r2SCAN+U predicts that PdCrO2 in R-3m has a largest atomic magnetic moment of 2.39 μB, a saturation magnetisation μ_0M_s of 0.00 T, an absolute value of the spin polarization at E$_{F}$ of 0.0 % and a lowest energy among non-FM spin configurations, referenced to FM of -21 meV per magnetic atom. In experiments on it, the ordered moment is 2.2 μB (delafossite, single crystal, for Cr, 2 K, single-crystal neutron diffraction).
r²SCAN gives Na$_{2}$FeRuO$_{6}$ in R3 a largest atomic magnetic moment of 2.17 μB and a saturation magnetisation μ_0M_s of 0.00 T.
r2SCAN+rVV10 gives LiVMoF$_{6}$ in P4$_{2}$nm a largest atomic magnetic moment of 2.02 μB, a saturation magnetisation μ_0M_s of 0.00 T and a lowest energy among non-FM spin configurations, referenced to FM of -31 meV per magnetic atom.
r²SCAN gives Co$_{2}$P (dicobalt phosphide) in Amm2 a largest atomic magnetic moment of 1.49 μB, a saturation magnetisation μ_0M_s of 0.00 T and an absolute value of the spin polarization at E$_{F}$ of 0.0 %.
r2SCAN+rVV10 gives MnN$_{2}$O$_{2}$Cl$_{4}$ in C2/m a largest atomic magnetic moment of 4.31 μB, a saturation magnetisation μ_0M_s of 0.34 T and a lowest energy among non-FM spin configurations, referenced to FM of 0.0 meV per magnetic atom.
r²SCAN predicts that UAsSe in P4/nmm (remark: the magnetic order is undecided) has a largest atomic magnetic moment of 2.42 μB, a saturation magnetisation μ_0M_s of 0.45 T, an absolute value of the spin polarization at E$_{F}$ of 77 % and a lowest energy among non-FM spin configurations, referenced to FM of 1 meV per magnetic atom. In experiments on UAsSe (P4/nmm), the ordered moment is 1.5 μB (ZrSiS type, for U) and the saturation moment per atom is 0.43 μB (4.2 K, spontaneous moment from easy-axis magnetisation).
GGA-PBE gives AgIrF$_{6}$ in P4$_{2}$/mcm a largest atomic magnetic moment of 0.85 μB, a saturation magnetisation μ_0M_s of 0.19 T, an absolute value of the spin polarization at E$_{F}$ of 100 % and a lowest energy among non-FM spin configurations, referenced to FM of 10 meV per magnetic atom.
r2SCAN+U gives Rb3Mn2F9 in C2 (remark: the magnetic order is undecided) a largest atomic magnetic moment of 3.23 μB, a saturation magnetisation μ_0M_s of 0.43 T and a lowest energy among non-FM spin configurations, referenced to FM of 0.0 meV per magnetic atom.
r2SCAN+U+rVV10 gives Mn12F23 in Pmm2 (remark: the magnetic order is undecided) a largest atomic magnetic moment of 4.25 μB, a saturation magnetisation μ_0M_s of 0.00 T and a lowest energy among non-FM spin configurations, referenced to FM of -13 meV per magnetic atom.
GGA-PBE gives wolframite-type manganese(II) molybdate a largest atomic magnetic moment of 3.78 μB, a saturation magnetisation μ_0M_s of 0.00 T and a lowest energy among non-FM spin configurations, referenced to FM of -65 meV per magnetic atom.
r²SCAN predicts that CrMnP in P$\bar{6}$2m has a largest atomic magnetic moment of 3.62 μB, a saturation magnetisation μ_0M_s of 0.43 T, an absolute value of the spin polarization at E$_{F}$ of 29 % and a lowest energy among non-FM spin configurations, referenced to FM of -15 meV per magnetic atom.
r²SCAN gives BaMn2SnSb in P4/nmm a largest atomic magnetic moment of 4.15 μB, a saturation magnetisation μ_0M_s of 0.00 T, an absolute value of the spin polarization at E$_{F}$ of 0.0 % and a lowest energy among non-FM spin configurations, referenced to FM of -120 meV per magnetic atom.